DFT results

We ran r²SCAN on Hf substituting for Sc (site 1 of 2) in Sc4InN5 [R-3m] (25% Hf) and found that its cell parameter a is 3.214 Å, its unit cell dimension c is 39.22 Å, its ⟨d⟩ from the doped site to its 6 NNs is 2.244 Å and its change in cell volume per atom is -0.134 %.

When Al3S4 [I41/amd] is calculated with GGA-PBEsol, the cell parameter a is 7.070 Å and the unit cell dimension c is 9.992 Å.

When monoclinic Al₄SiO₈ [#12] is calculated with GGA-PBE, the cell parameter a is 11.94 Å, the cell parameter along the b axis is 2.894 Å, the unit cell dimension c is 9.148 Å and the β angle of the conventional unit cell is 125.4 °.

We ran GGA-PBE on RhPd [P-6m2] and found that its cell parameter a is 2.748 Å, its unit cell dimension c is 4.510 Å, its ρ is 11.78 g/cm^3, its average distance from each atom to its closest neighbor is 2.748 Å and its Pd–neighbour distance averaged over the 12 closest atoms is 2.753 Å.

When the point defect Fe(Mo) in monoclinic WMoSe₂Te₂ [#6] (site fraction 1/4) is calculated with rev-vdW-DF2, the cell parameter a is 5.884 Å, the cell parameter along the b axis is 3.437 Å, the unit cell dimension c is 7.090 Å, the ⟨d⟩ from the doped site to its 6 NNs is 2.525 Å and the change in cell volume per atom is -0.925 %.

We ran GGA-PBE on rhombohedral Cd₅ZnSe₆ [#146] and found that its cell parameter a is 7.491 Å and its unit cell dimension c is 21.20 Å.

We ran GGA-PBEsol on the point defect O(N) (next to 4 Al) in tetragonal GaAlN₂ [#115] (12.5% O substitution) and found that its cell parameter a is 3.153 Å, its unit cell dimension c is 8.888 Å, its ⟨d⟩ from the doped site to its 4 NNs is 1.955 Å and its change in cell volume per atom is 1.154 %.

When CuAu-type CuGaSe₂ is calculated with GGA-PBEsol, the cell parameter a is 3.922 Å and the unit cell dimension c is 5.586 Å.

When the point defect Ga(Li) (site 2 of 2) in orthorhombic Li₄BaNaSi₂ [#25] (6.25% Ga substitution) is calculated with GGA-PBE, the cell parameter a is 4.517 Å, the cell parameter along the b axis is 6.397 Å, the unit cell dimension c is 6.326 Å, the ⟨d⟩ from the doped site to its 6 NNs is 2.648 Å and the change in cell volume per atom is -0.662 %.

We ran GGA-PBE on brookite TiO₂ [#61] and found that its cell parameter a is 5.171 Å, its cell parameter along the b axis is 9.258 Å and its unit cell dimension c is 5.503 Å. In the lab, TiO2 (Pbca) shows a = 9.19 Å (oP24, on the paper's own axes).

When hexagonal V₃S₄ [#176] is calculated with r²SCAN, the cell parameter a is 9.088 Å, the unit cell dimension c is 3.235 Å, the ρ is 4.034 g/cm^3, the average distance from each atom to its closest neighbor is 2.334 Å and the closest atom–atom distance is 2.316 Å. When V3S4 (P63/m) is measured, a = 9.099, c = 3.297 Å (100 K, diffraction).

When rhombohedral Sn₂BiNbO₆ [#146] is calculated with r²SCAN+rVV10, the cell parameter a is 5.551 Å, the unit cell dimension c is 19.71 Å, the ρ is 6.017 g/cm^3, the average distance from each atom to its closest neighbor is 2.063 Å and the mean interlayer spacing ⟨d⟩ is 6.572 Å.

When CaZn2AsP [P3m1] is calculated with GGA-PBE, the cell parameter a is 4.118 Å, the unit cell dimension c is 6.939 Å, the ρ is 4.510 g/cm^3, the average distance from each atom to its closest neighbor is 2.589 Å and the P–neighbour distance averaged over the 4 closest atoms is 2.487 Å.

When tetragonal CdHgI₄ [#115] is calculated with PBE+D3(BJ), the cell parameter a is 4.401 Å and the unit cell dimension c is 12.48 Å.

When tetragonal Pb₂SSe [#129] is calculated with GGA-PBEsol, the cell parameter a is 4.245 Å and the unit cell dimension c is 12.03 Å.

We ran r²SCAN+D3(BJ) on monoclinic Pt₃TeSSe₄ [#8] and found that its cell parameter a is 12.35 Å, its cell parameter along the b axis is 3.751 Å and its unit cell dimension c is 8.407 Å.

When demicheleite-(Br) (BiSBr) is calculated with PBE+D3(BJ), the cell parameter a is 8.147 Å, the cell parameter along the b axis is 4.053 Å and the unit cell dimension c is 9.706 Å. As measured, BiSBr (Pnma) has a = 8.02, b = 4.01, c = 9.7 Å (diffraction, on the paper's own axes).

When vanadium on the Cr site in orthorhombic Li₂CrO₄ [#63] (12.5% V substitution) is calculated with r²SCAN, the cell parameter a is 5.683 Å, the cell parameter along the b axis is 8.453 Å, the unit cell dimension c is 6.242 Å, the ⟨d⟩ from the doped site to its 4 NNs is 1.707 Å and the change in cell volume per atom is 0.503 %.

We ran LDA on GaAl3As4 [R3m] and found that its cell parameter a is 3.983 Å and its unit cell dimension c is 38.97 Å.

We ran GGA-PBEsol on trigonal ZnNiTe₂ [#164] and found that its cell parameter a is 4.218 Å, its unit cell dimension c is 5.208 Å, its ρ is 7.847 g/cm^3, its average distance from each atom to its closest neighbor is 2.656 Å and its closest atom–atom distance is 2.604 Å.

When the point defect Ge(In) in cubic spinel ZnIn₂O₄ (25% Ge substitution) is calculated with GGA-PBEsol, the cell parameter a is 8.853 Å, the ⟨d⟩ from the doped site to its 6 NNs is 2.005 Å and the change in cell volume per atom is -2.155 %.

When S substituting for C in TiMo3C2N2 [P-3m1] (1 in 8) is calculated with GGA-PBEsol, the cell parameter a is 2.890 Å, the unit cell dimension c is 11.32 Å, the ⟨d⟩ from the doped site to its 6 NNs is 2.284 Å and the change in cell volume per atom is 2.222 %.

When cubic HfPtSi [#216] is calculated with GGA-PBEsol, the cell parameter a is 6.036 Å.

We ran r²SCAN on Sn3Ge2SiN8 [Pm] and found that its cell parameter a is 8.366 Å, its cell parameter along the b axis is 3.216 Å, its unit cell dimension c is 8.435 Å and its β angle of the conventional unit cell is 119.6 °.